Within SevenNet-l3i5 (machine-learned potential), rhombohedral TiBaO3 (under uniaxial strain of -2.4% in the [1-100] direction) is found to have a mean atomic volume of 13.5 Å³ per atom. In experiments on unstrained TiBaO3 (R3m), the volume is 12.84 Å³/atom (diffraction).

RuCoGeSi (Pmn21, orthorhombic) was studied in SevenNet-0 (machine-learned potential), where its mean atomic volume equals 13.5 Å³ per atom.

Within HSE06@PBE, Mg3Cd3Zn2O8 (Pmm2) (+3% biaxial strain in the (001) plane) is found to have a computed bandgap energy of 2.24 eV.

Within AM05, W3Zr2N5 (I4/mmm, tetragonal) (at the lattice parameters of Zr2Nb3N5) is found to have an average DOS within approximately ±0.2 eV of the Fermi level of 0.580 states/eV per atom.

Within DFT (PBEsol), ordered Hf1.5Ti0.5NbN3 (P-3m1, trigonal) ((0001)-plane biaxial strain: +0.75%) is found to have a computed bandgap energy of 0.00 eV.

Within DFT (PBEsol), ordered In0.5Ga0.5P0.5As0.5 (Cm, monoclinic) (under uniaxial strain of -0.75% in the [010] direction) is found to have a length of lattice vector a of 13.52 angstrom, a unit cell dimension b of 4.034 angstrom, a cell parameter along the c axis of 11.60 angstrom, a ρ_calc of 5.063 g/cm^3, a ⟨dNN⟩ of 2.434 angstrom and a distance from phosphorus to the closest atom in its first coordination shell of 2.356 angstrom.

ordered Ru2Si0.5Ge0.5 (P-6m2, hexagonal) was studied in optB86b-vdW, where its magnetization M equals 0.17 μB/atom.

MgCd2Se3 (P3m1, trigonal) (under uniaxial strain of +1.5% in the [1-100] direction) was studied in DFT (PBE) (remark: doubtful: it includes the strain energy of another functional's geometry), where its total energy per atom referenced to zero strain equals -1.099 meV atom⁻¹.

Ba2RuNbO6 (Fm-3m) was studied in SCAN, where its magnetization M equals 0.10 μB/atom.

Within PW91, a 2D slab of PtSe2 (in-plane uniaxial ε = -2.4%, ⊥ shortest lattice translation) is found to have a computed minimum vertical band gap of 1.511 eV.

HfGeSi2O8 (Immm) was studied in r2SCAN+rVV10 (remark: doubtful: it includes the strain energy of another functional's geometry), where its formation energy per atom equals -2.83 eV per atom.

AlAgO2 (P63/mmc, hexagonal) (external pressure of 8 GPa) was studied in PBE+D3(BJ), where its enthalpy relative to the I4mm phase equals -927.9 meV atom⁻¹.

Within DFT (PBEsol), Mo3NbC2N2 (P3m1, trigonal) (under uniaxial strain of +0.8% in the [11-20] direction) is found to have a ⟨ε⊥⟩ of -0.172 %.

Gd2Zr2Co4Ge7 (I4/mmm) was studied in PBE+U, where its magnetization M equals 0.97 μB/atom.

rutile MgF2 (P42/mnm) (-2.4% biaxial strain in the (001) plane) was studied in GW (G₀W₀@PBE), where its computed bandgap energy equals 11.56 eV. As measured, unstrained MgF2 (P42/mnm) has a band gap of 12.2 eV.

Within DFT (PBEsol), Nb4ZrC2N3 (R3m, rhombohedral) ((0001)-plane biaxial strain: +1.6%) is found to have a computed bandgap energy of 0.00 eV.

MgCdBaTeO6 (F-43m, cubic) was studied in DFT (PBEsol), where its frequency of the lowest Γ-point optical mode (negative values denote imaginary frequencies) equals -269.3 cm⁻¹.

Within DFT (PBE), ordered W0.5Mo0.5S0.5Te1.5 (P3m1, trigonal) (remark: doubtful: it includes the strain energy of another functional's geometry) is found to have a formation energy per atom of -0.27 eV per atom.

AlInO3 (R32, rhombohedral) was studied in PBE+D3(BJ), where its effective mass of electrons equals 0.27 mₑ.

Within vdW-DF-C09, Y2ScInN4 (R3m) (remark: doubtful: it includes the strain energy of another functional's geometry) is found to have a formation energy per atom of -1.70 eV per atom.

Within LAK, ordered Sc0.5In0.5N (P4/mmm, tetragonal) is found to have an effective mass of electrons of 0.15 mₑ.

2H-SiC was studied in DFT-LDA, where its elastic stiffness constant C13 equals 61.21 GPa, its elastic stiffness constant C33 equals 563.8 GPa, its elastic stiffness constant C44 equals 154.0 GPa, its Poisson's ratio (Voigt–Reuss–Hill average) equals 0.178, its empirically estimated Vickers hardness equals 28.63 GPa and its polycrystalline longitudinal sound velocity equals 12.18 km s⁻¹. Experimentally, SiC (6-layer polytype, P63mc) has a Vickers hardness of 23.4 GPa (ceramic, hot pressed 2000 C with 0.83 wt% Al additive, mostly 6H). Experimentally, SiC (phase not stated) has a Poisson's ratio of 0.16 (engineering ceramic) and a longitudinal speed of sound of 13.06 km/s.

AgCuS2 (P21/c) (+2.4% biaxial strain in the (001) plane) was studied in DFT (PBE), where its length of lattice vector a equals 5.711 angstrom, its unit cell dimension b equals 4.879 angstrom, its cell parameter along the c axis equals 5.979 angstrom, its ρ_calc equals 4.820 g/cm^3, its ⟨dNN⟩ equals 2.329 angstrom and its distance from silver to the closest atom in its first coordination shell equals 2.466 angstrom.

Within PBE+D3(BJ), InLiBr4 (Cmmm, orthorhombic) is found to have an effective mass of electrons of 0.29 mₑ.

VTaTi2C4 (C2/m, monoclinic) was studied in LAK (remark: doubtful: it includes the strain energy of another functional's geometry), where its formation energy per atom equals -0.77 eV per atom.

Within DFT (PBEsol), cubic CsPbBr3 (Pm-3m) (-0.75% biaxial strain in the (001) plane) is found to have an effective mass of electrons of 0.17 mₑ.

VNaO2 (C2/m, monoclinic) was studied in DFT (PBE) (remark: doubtful: differences from other cells or methods may come from unequal k-meshes, smearings or other settings), where its largest atomic spin magnetic moment equals 1.507 μ_B. As measured, it has an ordered moment of 0.98 μB (powder, for V).

Within RPBE, Cu3Co3Fe2 (P-4m2, tetragonal) (remark: doubtful: it includes the strain energy of another functional's geometry) is found to have a formation energy per atom of 0.10 eV per atom.

vacancy-ordered double perovskite SnCs2Cl6 ((001)-plane biaxial strain: -2%) was studied in DFT (PBE), where its total energy per atom referenced to zero strain equals 1.602 meV atom⁻¹ and its average in-plane normal stress (+ tensile, − compressive) equals -0.311 GPa.

Within DFT (PBE), ordered Zr0.25Ti0.75O2 (P-4m2, tetragonal) ((110)-plane biaxial strain: -1.2%) is found to have a mean atomic volume of 12.3 Å³ per atom.

RbSnI3 (Pm-3m) was studied in r2SCAN meta-GGA, where its polycrystalline shear modulus in the Voigt-Reuss-Hill approximation equals 8.14 GPa, its E_Hill equals 21.11 GPa, its elastic stiffness constant C11 equals 41.88 GPa, its elastic stiffness constant C12 equals 4.96 GPa and its elastic stiffness constant C44 equals 4.36 GPa.

Within LDA+SOC, MoTaSTe3 (P3m1, trigonal) ([1-100]–[0001] shear strain: +2.25%) is found to have an average DOS within approximately ±0.2 eV of the Fermi level of 0.550 states/eV per atom.